Computed values

Crystal	Space group	Case	experiment	Method	Calculated energy band gap [eV]
trigonal Cl6 Ge1 Rb1 Sc1	P312, no. 149	-	-	DFT-r2SCAN	3.5
trigonal cesium tantalum bromide Cs2TaBr6	P-3m1, no. 164	(0001)-oriented surface, 18.8 Å thick film	-	DFT-HSE06	0.0
trigonal intermetallic RuCu2Al6	P-3m1, no. 164	(10-10)-oriented surface, 10.5 Å thick film	-	r2SCAN+SOC	0.0
tetragonal intermetallic Pt3Ga	I4/mcm, no. 140	(101)-oriented surface, 4.5 Å thick film	-	DFT-HSE06	0.0
intermetallic MgNbCo2	-	(110) thin film, ≈9 Å thick, Co → Ir substitution at the outermost Co sites	-	DFT-HSE06	0.0
tetragonal Cu1 Ga1 O3 S1 Sr2	P4/nmm, no. 129	(100)-oriented surface, 7.7 Å thick film	bulk Cu1 Ga1 O3 S1 Sr2 (P4/nmm): band gap 2.43 eV (powder, diffuse reflectance)	DFT-PBEsol	0.2
rhombohedral lanthanum copper silicide La2CuSi	R3m, no. 160	(11-20)-oriented surface, 6.3 Å thick film	-	DFT-HSE06	0.0
intermetallic Sc4PdIn3	-	(110) thin film, approximately 9 Å thick, indexed in the ordered unit cell, with Ga on the outermost In sites	-	DFT-HSE06	0.0